Calculated properties

## β-cristobalite silica [I$\bar{4}$2d, no. 122]
PET-OMAD-S (machine-learned potential) results
mean atomic volume: 15.2 Å³ per atom
measured: SiO2 (P3221): volume 12.56 Å³/atom (diffraction)

## SnGeO$_{4}$ [F$\bar{4}$3m, no. 216], lattice parameters set to TiGeO$_{4}$ values
DFT (PBE) results
static dielectric constant: 10.7

## chromium nitride [I4/mmm, no. 139], +0.75% [110]/[001] shear strain
DFT (PBEsol) results
remark: doubtful
mean density of states in a window of roughly ±0.4 eV centred on E$_{F}$: 0.631 states/eV per atom

## TiWN [P3m1, no. 156], lattice parameters set to TiWC values
DFT (PBEsol) results
mean density of states in a window of roughly ±0.2 eV centred on E$_{F}$: 0.438 states/eV per atom
average v$_{F}$: 5.262 10⁵ m/s
direction-averaged ω$_{p}$: 5.422 eV
unscreened plasma energy in the basal plane: 5.269 eV
Drude plasma energy ħω_p along the c axis: 5.715 eV
orientationally averaged ρλ figure of merit: 9.781 10⁻¹⁶ Ω m²